[DFT-PBEsol] Hf2Pt2ZnHg (P-1): volume = 18 Å³ per atom
[optB88-vdW] monoclinic CuCdAlS3 (copper cadmium aluminum sulfide) (Cm): volume = 21 Å³ per atom
[PBE0] cubic VInF3 (vanadium indium fluoride) (Pm-3m), under biaxial strain of -2% in the (111) plane: highest zone-centre vibration of the computed cell = 500.6 cm⁻¹, largest spin moment on one atom = 2.439 μB, energy relative to the unstrained cell = 3.324 meV/atom, mean in-plane stress, positive in tension = -1.806 GPa
[HISS] W2IrPt (Cmmm): computed band gap = 0.0 eV
[PET-OMAD-S (machine-learned potential)] cubic In4Sn4Bi3Sb (indium tin bismuth antimonide) (P-43m): highest zone-centre vibration of the computed cell = 107.2 cm⁻¹
[r2SCAN+D3(BJ)-ATM] monoclinic YGaCu2Te4 (yttrium gallium copper telluride) (P2/m): formation energy = -0.5 eV per atom
[DFT-PBEsol] MoRu3Ge2 (P4/mmm): elastic constant C33 = 396.6 GPa, elastic constant C44 = 100.6 GPa, Poisson's ratio (Hill average) = 0.314, longitudinal speed of sound in a polycrystal = 6.148 km/s, transverse speed of sound in a polycrystal = 3.200 km/s, elastic Debye temperature = 445.3 K
[DFT-PBEsol] rhombohedral Ga3VO7 (gallium vanadium oxide) (R3m), under biaxial strain of -1% in the (11-20) plane (remark: without LO-TO splitting): highest zone-center phonon frequency = 1000 cm⁻¹
[SevenNet-0 (machine-learned potential)] tetragonal Cu3PSe4 (I-42m): formation energy = -0.2 eV per atom
[PET-OMAD-S (machine-learned potential)] scheelite-type ZrGeO4 (remark: without LO-TO splitting): highest zone-center phonon frequency = 760 cm⁻¹ [experiment: highest zone-centre phonon = 802 cm⁻¹ (powder, Raman spectroscopy)]
[MS-B86bl] rhombohedral intermetallic Nd2Ir3Pt (R-3m): volume = 18 Å³ per atom
[DFT-PBEsol] tetragonal Pb4CGe3 (P-4m2), under biaxial strain of +1.5% in the (001) plane (remark: without LO-TO splitting): highest zone-center phonon frequency = 359 cm⁻¹
[MACE-MPA-0 (machine-learned potential)] cubic BaO2 (barium oxide) (Fm-3m): formation energy = -1.4 eV per atom [experiment: BaO2 (I4/mmm): formation enthalpy = -628 kJ/mol]
[DFT-PBEsol] rhombohedral CdZn3O4 (cadmium zinc oxide) (R3m): volume = 13 Å³ per atom
[DFT (r2SCAN)] Cd2HgZnTe4 (R3m): lattice constant a = 4.555 Å, lattice constant c = 44.87 Å, density = 6.186 g/cm³, mean distance to the nearest neighbour = 2.769 Å
[DFT-PBEsol] LaYPd2 (Fm-3m): lowest optical phonon at the zone centre (negative if imaginary) = 47.61 cm⁻¹